DFT results

formula, symmetry, system, measured, functional, remark, result
Hf2IrAl3, #166, -, -, mTASK, -, density of states within about 0.4 eV of the Fermi level 0.480 states/eV per atom
AgZnGa, #107, "In substituting for Zn, 1 in 9", -, HSE, doubtful, substitution energy 0.4 eV
ZnSe, #136, -, ZnSe (F-43m): density = 5.27 g/cm³ (Irtran 4), HSE, -, lattice constant a 6.934 Å; lattice constant c 4.048 Å; density 4.926 g/cm³; mean distance to the nearest neighbour 2.443 Å; mean distance from Zn to its 4 nearest neighbours 2.472 Å
Y3Fe2B2N3, I4/mmm, "(100) surface, 3.4 Å film", -, DFT-LDA, -, work function 2.8 eV
KHS, #160, "(11-20) surface, 9.8 Å film", -, GGA-PBEsol, doubtful: this method may have relaxed the cell to another structure than the given one, computed band gap 3.2 eV
Ta8Pd, #139, -, -, EAM (force field), -, volume 18 Å³/atom
Ta12Ag2Ir13, #42, middle pair, -, GGA-PBEsol, "doubtful: the cells may differ in a second way, such as a distortion that only some of them made, so their differences needn't come from the stated change", interaction energy of the pair (negative for attraction) -0.034 eV
Ru2CoCu, #187, "(11-20) surface, 3.9 Å film", -, HSE, doubtful: it includes the strain energy of another functional's geometry, surface energy 1.9 J/m2
CsKO, #12, "(001) surface, 13.5 Å film", -, HSE, -, electron affinity 1.0 eV
CdS, #160, "(11-20) surface, 4.1 Å film", CdS (phase not stated): ionisation energy = 7.26 eV (photothreshold), DFT-LDA, -, ionization potential 6.3 eV
Co2B, #140, "P substituting for B, 1 in 8", -, SOGGA11, -, density of states within about 0.4 eV of the Fermi level 1.148 states/eV per atom; spin polarisation near the Fermi level -44.99 %; net spin moment of the cell 13.29 μB; largest spin moment on one atom 0.944 μB
Sr2Zn7In, #115, "neutral Zn vacancy (site 1 of 5), 30-atom cell, from the pure elements", -, HSE, doubtful: it includes the strain energy of another functional's geometry, formation energy 0.8 eV
Pt2Pd4GeSi2, #1, "neutral Pd antisite on the Pt site (3-fold site), 27-atom cell, from the pure elements", -, r2SCAN+D3(BJ)+SOC, doubtful: it includes the strain energy of another functional's geometry, formation energy -0.2 eV
Hg3ZnTe4, #121, "Cd substituting for Hg (site 1 of 2), 1 in 12", -, GGA-PBEsol, -, substitution energy -0.5 eV
Ca2Pt3PdZn4, P-4m2, "Cd substituting for Zn (site 2 of 3), 1 in 16", -, HSE, doubtful: it includes the strain energy of another functional's geometry, substitution energy 0.5 eV
CoCu6Al, R-3m, "(11-20) surface, 8.0 Å film", -, GGA-PBEsol, -, work function 4.9 eV
Sc2Ti2CBi2, #139, -, -, PET-MAD-S 1.6 (machine-learned potential), -, lowest optical phonon at the zone centre (negative if imaginary) 58.46 cm⁻¹
rhombohedral perovskite LaCuO3, -, "Nb substituting for La, 1 in 8", -, HSE, -, density of states within about 0.4 eV of the Fermi level 0.195 states/eV per atom
CrCo5, #8, "(010) surface, 7.4 Å film", -, GGA-PBEsol, "doubtful: the cells may be in different spin or electronic states, so their differences needn't come from the stated change", magnetic moment 0.9 μB/atom
FrCuF3, #140, -, -, GGA-PBEsol, -, volume 17 Å³/atom
Mg2MnCl6, -, "neutral Mn-on-Mg antisite in a sheet, 27-atom cell", -, GGA-PBEsol, -, ionization potential 6.2 eV
CaV4O10, Pm, "Hf substituting for V (site 2 of 4), 1 in 8", -, r²SCAN, -, lattice constant a 4.633 Å; lattice constant b 3.602 Å; lattice constant c 11.66 Å; mean distance from the doped site to its nearest neighbour 1.853 Å; change in volume per atom 1.154 %
pyrochlore Gd2Ti2O7, -, "Sc substituting for Ti, 1 in 8", -, M05-2X, -, net spin moment of the cell 55 μB; largest spin moment on one atom 6.979 μB
ZrAuCu, #107, "(100) surface, 6.8 Å film", -, HSE, -, density of states within about 0.2 eV of the Fermi level 0.452 states/eV per atom
hcp Ru, -, -, volume = 13.57 Å³/atom (diffraction), r2SCAN+D3(BJ)-ATM, -, volume 13 Å³/atom
SrLa4, #139, "(101) surface, 11.0 Å film", -, GGA-PBEsol, -, surface energy 0.8 J/m2
InSiTe3, #162, "two-dimensional crystal, 1 layer", -, rev-vdW-DF2, -, ionization potential 5.4 eV
Sr2RuGa, #160, "Al substituting for Ga, 14.3% Al", -, r²SCAN, -, lattice constant a 4.282 Å; lattice constant c 25.00 Å; mean distance from the doped site to its 3 nearest neighbours 2.459 Å; change in volume per atom 0.165 %
Ti3Ni3GeSi2, P-62m, -, -, HSEsol, -, computed band gap 0.0 eV
Mg3Pd2In, #123, -, -, MACE-MPA-0 (machine-learned potential), -, lowest optical phonon at the zone centre (negative if imaginary) 61.94 cm⁻¹
Hf2ZnIn, #123, "(110) surface, 8.5 Å film", -, HSE, -, computed band gap 0.0 eV
CdZnSnO4, #51, "Cl substituting for O (5-fold site), 12.5% Cl", -, r²SCAN, doubtful: the result may have an error that comes from the set-up or the analysis, mean distance from the doped site to its 5 nearest neighbours 2.688 Å